Computed values

GeSn₃ in P2/m, monoclinic / DFT (LDA) / volume per atom: 31 Å³ per atom
Li2PtF6 in P42/mnm, +3% biaxial strain in the (001) plane / PET-OMAD-S (machine-learned potential) / volume per atom: 11 Å³ per atom [measured: unstrained Li2PtF6 (P42/mnm): volume 10.93 Å³/atom (150 K, diffraction)]